Simulation summary

ZnHg2SeTe2 in I-4m2, No. 119 by Stillinger-Weber (force field) → atomic volume 30.0 A^3/atom
zirconium titanate (ZrTiO4) in Pmn21, No. 31, biaxial ε_∥ = +1%, (001) plane by PBE → atomic volume 19.3 A^3/atom
Ti3NbSi2Ge2 in Pmm2, No. 25 by PBE → atomic volume 16.0 A^3/atom
In2SrP2 in P63/mmc, No. 194 by RPBE → atomic volume 28.1 A^3/atom [observed: volume = 25.86 Å³/atom (90 K, diffraction)]
PbSnTe2 in P4/mmm, +1.6% uniaxial strain along [001] by vdW-DF-cx → atomic volume 33.9 A^3/atom
Cr3Si-type triniobium aluminide by r²SCAN → atomic volume 17.4 A^3/atom
PtMnP in P-62m, No. 189 by MACE-MPA-0 (machine-learned potential) → atomic volume 14.5 A^3/atom
CoPdAgIn in F-43m, at 4 GPa by PBE → atomic volume 15.9 A^3/atom